With PBE+D3, we obtain for BaGa2Ge2O8 (P21/c) a high-frequency relative permittivity of 3.10.

With RPBE, we obtain for EuZnGeS$_4$ (Fddd, #70) a cell length a of 12.471 Å, a lattice constant b of 20.919 Å and a cell length c of 21.122 Å. Experimentally, it has a = 12.234, b = 20.398, c = 20.682 Å (296 K, diffraction, on the paper's own axes).

With CAM-B3LYP, we obtain for jeppeite (K2Ti6O13) (C2/m) (on the r2SCAN structure) a calculated direct gap E$_g$^dir of 7.69 eV. Experimentally, K2Ti6O13 (C2/m) has a band gap of 3.5 eV (powder).

Calculations on RbCuZrSe$_3$ (Cmcm, #63) with rVV10 yield a mean atomic volume of 26 Å³/atom.